Compound & Symmetry & System & Functional & Remark & Computed bandgap [eV] & expt. \\
\hline
ZrNCl & R-3m & - & DFT-LDA & - & 1.7 & band gap = 3.0 eV \\
monoclinic VTiSi4 & P2/c, monoclinic & - & MS2 & - & 0.0 & - \\
hexagonal SrNaP(10-10) slab & P-62m, hexagonal & 13.3 Å film & DFT (PBEsol) & - & 0.6 & - \\
2H-silicon carbide(10-10) slab & - & 13.3 Å film, hydrogen-capped & GLLB-SC & - & 4.3 & bulk SiC (2H, P63mc): band gap = 3.2 eV \\
monoclinic ZnGeO3 (zinc metagermanate) & C2/c, monoclinic & - & HSE06@PBE & - & 4.0 & - \\
trigonal Ga3P2As(11-20) slab & P3m1, trigonal & 3.9 Å film & HSE06@PBE & - & 2.5 & - \\
1T-SnSe2 & P-3m1 & sheet, 3 layers & HSE06@PBE & - & 1.2 & bulk SnSe2 (P-3m1): band gap = 1.02 eV \\
orthorhombic AlInP2 & Pmn2_1, orthorhombic & - & GLLB-SC & - & 2.6 & Al0.5In0.5P (alloy, F-43m): smallest direct gap = 2.61 eV (film, 6e+17 carriers per cm³, p-type cladding layer in laser structure, photoreflectance) \\
dhcp cobalt(0001) slab & - & 4.0 Å film & AM05 & - & 0.0 & bulk Co (phase not stated): band gap = 0 eV (a metal, no gap) \\
rock-salt LiCl & Fm-3m & (110) surface, 10.7 Å film & HSE06+D3(BJ) & - & 6.4 & bulk LiCl (NaCl structure, Fm-3m): band gap = 9.5 eV (approximate value) \\
CdZn2Te3 & P3m1 & (11-20) surface, 4.5 Å film & HSE06@PBE & - & 2.9 & - \\
tetragonal NbGe2 (niobium digermanide) & I4/mmm, tetragonal & (001) surface, 12.7 Å film & DFT (PBE) & - & 0.0 & bulk NbGe2 (phase not stated): band gap = 0 eV (metallic, no gap) \\
hexagonal close-packed lanthanum(0001) slab & - & 8.9 Å film & DFT (r2SCAN) & - & 0.0 & bulk La (Fm-3m): band gap = 0 eV (a metal, no gap) \\
orthorhombic Zr2SrBaO6 & Imm2, orthorhombic & - & PBE0@PBE & - & 6.1 & - \\
Cs2ClBr & R-3m & (10-10) surface, 8.9 Å film & DFT (PBEsol) & - & 3.2 & - \\
trigonal Cd2HgS2Se(11-20) slab & P3m1, trigonal & 6.4 Å film & hybrid DFT (HSE06) & - & 2.2 & - \\
orthorhombic SnCu2Au & Cmcm, orthorhombic & - & DFT (PBEsol) & - & 0.0 & - \\
InS (indium monosulfide) & - & isolated sheet & HSE06@PBE & - & 2.8 & - \\
cubic GaK3Cl6 & Fm-3m, cubic & - & WC & - & 3.4 & - \\
rhombohedral Sb2Te3 (antimony telluride) & R-3m, rhombohedral & isolated sheet, 2 layers & hybrid DFT (HSE06) & - & 0.6 & bulk Sb2Te3 (R-3m): band gap = 0.3 eV (300 K) \\
ST12 silicon & - & - & hybrid DFT (HSE06) & - & 1.8 & Si (diamond structure, Fd-3m): band gap = 1.1 eV (0 K) \\
orthorhombic perovskite barium titanate & - & - & DFT (PBEsol) & - & 2.3 & BaTiO3 (tetragonal, P4mm): band gap = 3.3 eV \\
GeGa2Te4 & R3m & sheet, 1 layer & rev-vdW-DF2 & - & 0.0 & - \\
SnHfTeSSe2 & - & isolated sheet & HSEsol & doubtful: the step to a band edge, which was taken from another method's bands, may not hold here & 0.0 & - \\